PBE0 predicts that Ti₃Na₂O₇ (P2₁/m, #11) has a lattice constant a of 8.569 Å, a lattice constant b of 3.775 Å, a lattice constant c of 9.126 Å and a cell angle β of 101.65 degrees.

r2SCAN+rVV10 gives hexagonal FeGe (P6/mmm) a lattice constant a of 4.967 Å and a lattice constant c of 4.071 Å. As measured, FeGe (P6/mmm) has a = 5.002, c = 4.055 Å.

r2SCAN gives A15 IrNb₃ a lattice constant a of 5.149 Å. Experimentally, IrNb3 (Pm-3n) has a = 5.136 Å (Cr3Si type (A15)).

PBE gives FeSi-type OsSi (P2₁3, #198) a lattice constant a of 4.789 Å. Measurements on it find a = 4.731 Å (powder diffraction).

vdW-DF2 gives L12 Pd₃Fe a lattice constant a of 4.015 Å. In the lab, it shows a = 3.849 Å.

BEEF-vdW predicts that zircon-type VYO₄ has a lattice constant a of 7.214 Å and a lattice constant c of 6.345 Å. When it is measured, a = 7.13 Å (ZrSiO4 type).

vdW-DF-cx predicts that YbKSiS₄ (P2₁, #4) has a lattice constant a of 6.368 Å, a lattice constant b of 6.398 Å, a lattice constant c of 8.600 Å and a cell angle β of 108.39 degrees. Experiment gives YbKSiS4 (P21) a = 6.316, b = 6.557, c = 8.571 Å (single crystal, 298 K, single-crystal X-ray diffraction, on the paper's own axes).

vdW-DF3-opt2 gives Tl2TeI6 (P21/c) a lattice constant a of 7.675 Å, a lattice constant b of 8.242 Å, a lattice constant c of 13.559 Å and a cell angle β of 123.64 degrees. As measured, it has a = 7.765, b = 8.174, c = 13.756 Å (X-ray powder diffraction, on the paper's own axes).

revPBE+D3 predicts that Os₄LaSb₁₂ (Im3̄, #204) has a lattice constant a of 9.267 Å. As measured, it has a = 9.303 Å (X-ray diffraction).

SCAN gives Nb₂K₄S₁₁ (Pca2₁, #29) a lattice constant a of 13.210 Å, a lattice constant b of 7.452 Å and a lattice constant c of 17.986 Å. When Nb2K4S11 (Pca21) is measured, a = 13.107, b = 7.471, c = 17.966 Å (293 K, diffraction, on the paper's own axes).

r2SCAN predicts that RhLa (Cmcm, #63) has a lattice constant a of 3.978 Å, a lattice constant b of 11.490 Å and a lattice constant c of 4.151 Å.

r2SCAN+U gives monoclinic CuF2 (P21/c) a lattice constant a of 3.309 Å, a lattice constant b of 4.536 Å, a lattice constant c of 5.331 Å and a cell angle β of 121.09 degrees. In experiments on CuF2 (P21/c), a = 3.302, b = 4.56, c = 5.352 Å (295 K, powder X-ray diffraction, on the paper's own axes).

revPBE+D3 predicts that AlTaNi₂ (Fm3̄m, #225) has a lattice constant a of 5.898 Å. As measured, it has a = 5.96 Å.

rVV10 gives demicheleite-(Cl) (BiSCl) (Pnma, #62) a lattice constant a of 7.855 Å, a lattice constant b of 4.053 Å and a lattice constant c of 9.943 Å. As measured, BiSCl (Pnma) has a = 7.751, b = 3.995, c = 9.992 Å (diffraction, on the paper's own axes).

BLYP gives orthorhombic Ru₂Si₃ a lattice constant a of 11.353 Å, a lattice constant b of 9.106 Å and a lattice constant c of 5.665 Å. When it is measured, a = 10.991, b = 8.905, c = 5.495 Å (diffraction, on the paper's own axes).

r2SCAN+rVV10 gives β-Cs₂SO₄ a lattice constant a of 8.165 Å, a lattice constant b of 6.196 Å and a lattice constant c of 10.837 Å. Experiment gives Cs2SO4 (Pnma) a = 6.26 Å (oP28, on the paper's own axes).

PBE+U gives CoP (Pnma, #62) a lattice constant a of 5.053 Å, a lattice constant b of 3.258 Å and a lattice constant c of 5.577 Å. As measured, it has a = 5.08, b = 3.28, c = 5.59 Å (powder X-ray diffraction, on the paper's own axes).

rVV10 predicts that Sn₃HgCs₂Se₈ (P2₁2₁2₁, #19) has a lattice constant a of 8.051 Å, a lattice constant b of 12.648 Å and a lattice constant c of 18.785 Å. In experiments on it, a = 7.92, b = 12.666, c = 18.538 Å (293 K, diffraction, on the paper's own axes).

OFR2 predicts that B2 AlCo has a lattice constant a of 2.819 Å. In experiments on it, a = 2.86 Å.

optB86b-vdW gives USi₃ (Pm3̄m, #221) a lattice constant a of 4.023 Å. Experiment gives it a = 4.04 Å (AuCu3 type, given as U-U distance).

PBEsol gives CdSiP2 (I-42d) a lattice constant a of 5.639 Å and a lattice constant c of 10.517 Å. As measured, it has a = 5.678, c = 10.423 Å (tetragonal).

r2SCAN0 predicts that In₃Gd (Pm3̄m, #221) has a lattice constant a of 4.626 Å. Experiment gives it a = 4.61 Å (AuCu3 type, X-ray diffraction).

PBE gives herzenbergite (SnS) a lattice constant a of 11.412 Å, a lattice constant b of 4.016 Å and a lattice constant c of 4.475 Å. Measurements on it find a = 11.2, b = 3.987, c = 4.334 Å (diffraction, on the paper's own axes).

optB86b-vdW predicts that BiKSe₂ (R3̄m, #166) has a lattice constant a of 4.268 Å and a lattice constant c of 22.920 Å. Experimentally, it has a = 4.264, c = 23.029 Å (298 K, diffraction).

r2SCAN-L predicts that ZrSiS (P4/nmm, #129) has a lattice constant a of 3.553 Å and a lattice constant c of 8.115 Å. When it is measured, a = 3.544 Å (tetragonal).

HSE06+D3 gives antifluorite Li₂S (Fm3̄m, #225) a lattice constant a of 5.527 Å. Measurements on Li2S (Fm-3m) find a = 5.723 Å (diffraction).

PBEsol predicts that TiRh3 (Pm-3m) has a lattice constant a of 3.800 Å. In the lab, TiRh3 (Pm-3m) shows a = 3.823 Å (L1_2).

vdW-DF2 gives barite (BaSO₄) a lattice constant a of 9.051 Å, a lattice constant b of 5.604 Å and a lattice constant c of 7.312 Å. When it is measured, a = 8.879, b = 5.454, c = 7.154 Å (diffraction, on the paper's own axes).

LDA predicts that Na2Mg(CO3)2 (R-3) has a lattice constant a of 4.869 Å and a lattice constant c of 15.860 Å. In experiments on it, a = 4.96, c = 16.53 Å.

optB86b-vdW gives AlB2-type MnB₂ (P6/mmm, #191) a lattice constant a of 2.993 Å and a lattice constant c of 2.943 Å. In experiments on MnB2 (P6/mmm), a = 3.005, c = 3.038 Å (diffraction).

PBEsol gives rocksalt YbS a lattice constant a of 5.465 Å. When YbS (Fm-3m) is measured, a = 5.692 Å.

r2SCAN+D4 predicts that CsCl-type CuY has a lattice constant a of 3.451 Å. Experimentally, it has a = 3.476 Å (CsCl type, 298 K).